Compound & Space group & System & Method & Remark & Electron effective mass m* [mₑ] & experiment \\
\hline
Rb$_2$KNaCu$_2$As$_2$ & Pm & - & PBEsol & - & 0.28 & - \\
ZnTe & P6$_4$22 & - & GLLB-SC & - & 0.06 & ZnTe (phase not stated): electron mass 0.122 m_e (3.5 K, cyclotron resonance) \\
C$_6$F$_8$O$_4$ & P$\bar{1}$ & at 3 GPa & rVV10 & doubtful & 5.02 & - \\
cubic SrTiO$_3$ & - & +4.5% shear strain between [001] and [110] & vdW-DF-C09 & - & 0.53 & SrTiO3 (Pm-3m): electron mass 1.8 mₑ (roughly, a density-of-states mass, at light doping, below 9 K, from the electronic specific heat, on Nb-doped single crystals) \\
MgZn2Cl6 & C2/m & -2.25% biaxial strain in the (001) plane & r²SCAN & doubtful & 0.46 & - \\
C11H17NO3 & P1 & -1.5% uniaxial strain along [001] & r2SCAN+D3(BJ) & doubtful & 4.79 & - \\
borazine (BNH$_2$) & - & at 2 GPa & rVV10 & - & 1.31 & - \\
InGa3Al4N8 & P3m1 & at 12 GPa & GLLB-SC & - & 0.40 & - \\
C$_4$H$_{20}$Cl$_6$Ir$_2$O$_6$ & P$\bar{1}$ & +1.6% biaxial strain in the (001) plane, other dimensions held & HSE06+D3(BJ) & doubtful & 3.78 & - \\
Li$_3$PSe$_4$ & Pmn2$_1$ & -0.8% biaxial strain in the (010) plane & HSE06 & doubtful & 0.64 & - \\
SrSiO$_3$ & Pm$\bar{3}$m & -1.5% biaxial strain in the (001) plane & rSCAN & - & 0.34 & - \\
Cu2O & Pn-3m & +4.5% shear strain between [110] and [001] & r²SCAN & - & 0.97 & unstrained Cu2O (Pn-3m): electron mass 0.99 m_e \\
YSc$_2$In$_2$N$_5$ & I4/mmm & - & PBEsol & - & 0.32 & - \\
CsAlAsH & P3m1 & +2.4% biaxial strain in the (0001) plane & TM & - & 0.19 & - \\
SnGa4S7 & Pc & -1% biaxial strain in the (001) plane & r²SCAN & - & 0.44 & - \\
Sc$_2$TaN$_3$O & Immm & - & HISS & - & 0.27 & - \\
Pb$_3$CdSe$_4$ & Amm2 & - & LDA & - & 0.12 & - \\
SnH$_2$F$_2$ & C2/c & at 4 GPa & r²SCAN & doubtful & 0.80 & - \\
SrPbHf$_2$O$_6$ & Imm2 & - & PBEsol & - & 0.47 & - \\
Li$_2$MgSnS$_4$ & I$\bar{4}$ & - & r²SCAN & - & 0.46 & - \\
PbLaAgSe3 & P21/m, monoclinic & - & WC & - & 0.53 & - \\
Al$_5$P$_3$As$_2$ & C2 & - & LDA & doubtful & 0.31 & - \\
α-AgSbS2 & C2/c & -2.4% biaxial strain in the (100) plane & PBEsol & - & 0.41 & - \\
CaWSe$_4$ & P2/c & - & mBEEF & doubtful: the gap is so narrow that the bands may be inverted & 1.45 & - \\
Zn$_3$STe$_2$ & P3m1 & +0.5% uniaxial strain along [1-100] & r²SCAN & - & 0.17 & - \\
PbCoF$_4$ & C2/m & - & PBEsol & doubtful: two programs disagree under PBEsol & 4.13 & - \\
MgCdCl2 & No. 12 & - & optB86b-vdW & doubtful & 0.17 & - \\
Ag$_5$F$_4$I & I4/m & - & r²SCAN & - & 0.31 & - \\
CAl$_4$Cl$_6$O & R3m & - & mBEEF & doubtful & 2.44 & - \\
HgPbZnCdS4 & Cm & - & PBEsol & - & 0.29 & - \\
CdBi$_2$S$_4$ & R$\bar{3}$m & +1.5% uniaxial strain along [1-100], other dimensions held & PBEsol+D3(BJ) & - & 0.17 & - \\
Al5B2P2As5 & R3m & +3% biaxial strain in the (0001) plane & PBEsol & doubtful: the gap is so narrow that the bands may be inverted & 0.25 & - \\